PBE+D3(BJ) predicts that CdSnO2 (space group I4mm) has a mean atomic volume of 19 Å³/atom.
GFN1-xTB (tight binding) predicts that titania (space group Fd-3m) (-1.5% (001) biaxial strain) has a mean atomic volume of 21 Å³/atom. In the lab, unstrained TiO2 (P42/mnm) shows a volume of 10.41 Å³/atom (diffraction).
PET-OMAD-S (machine-learned potential) gives hexagonal germanium oxide a mean atomic volume of 14 Å³/atom. In experiments on it, the volume is 13.53 Å³/atom (diffraction).
PET-OMat-S (machine-learned potential) predicts that ZrSnTe4 (space group P-4m2) has a mean atomic volume of 32 Å³/atom.
rev-vdW-DF2 predicts that Mg2SnSiN4 (space group I-4) has a mean atomic volume of 12 Å³/atom.
PET-MAD-S 1.6 (machine-learned potential) predicts that NbTaSiGe (space group Pmmm) has a mean atomic volume of 16 Å³/atom.
PBE gives NbWMo2 (space group P2/m) (+2% (001) biaxial strain) a mean atomic volume of 17 Å³/atom.
PBE predicts that Ga2TeS (space group Ima2) (-0.75% (001) biaxial strain) has a mean atomic volume of 26 Å³/atom.
GFN1-xTB (tight binding) predicts that TiN (space group P63/mmc) (-1% uniaxial strain along [11-20]) has a mean atomic volume of 10 Å³/atom. In the lab, unstrained TiN (Fm-3m) shows a volume of 9.49 Å³/atom (diffraction).
WC predicts that PtCu (space group P4/mmm) (P = 12 GPa) has a mean atomic volume of 13 Å³/atom.
PBE predicts that GeSi5N8 (space group Pm) (+1% uniaxial strain parallel to [010]) has a mean atomic volume of 11 Å³/atom.
MACE-MPA-0 (machine-learned potential) gives KBiZr2O6 (space group Pmm2) a mean atomic volume of 15 Å³/atom.